Calculated properties

RhCoScSi$_{2}$ in I-4m2 | SevenNet-l3i5 (machine-learned potential) | lowest optical phonon at the zone centre (negative if imaginary): 136.9 cm⁻¹
ZnPdAu$_{2}$ in P4/mmm | SOGGA | density of states within about 0.2 eV of the Fermi level: 0.314 states/eV per atom | shear modulus (Hill average): 37.97 GPa | Young's modulus (Hill average): 106.3 GPa | elastic constant C11: 207.6 GPa | elastic constant C12: 152.0 GPa | elastic constant C13: 172.0 GPa
Mg$_{3}$Cd$_{3}$S$_{2}$Se$_{4}$ in P3m1 | B3LYP | volume: 27.4 Å³/atom
ordered GeSe$_{0.5}$S$_{0.5}$ in Cm | DFT (LDA) (remark: doubtful: the gap is so narrow that the bands may be crossed or inverted) | calculated band gap: 0.08 eV; vs observed: GeSe0.5S0.5 (alloy, Pnma): band gap 1.38 eV (polarised absorption and photoreflectance)
OsSrCs$_{2}$O$_{6}$ in Fm-3m | SevenNet-l3i5+D3(BJ) (machine-learned potential) | longitudinal speed of sound in a polycrystal: 4.284 km/s | transverse speed of sound in a polycrystal: 2.271 km/s | elastic Debye temperature: 292.1 K
CaCo2SiSb in I4mm, -2.4% biaxial strain in the (001) plane | DFT-r2SCAN | strain normal to the (001) plane: 2.891 %
B2AsSb in P-4m2, +3% shear strain between [100] and [001] | DSH | calculated smallest direct gap: 1.358 eV
In$_{4}$As$_{2}$PSb in I-4 | HISS+SOC | calculated band gap: 0.72 eV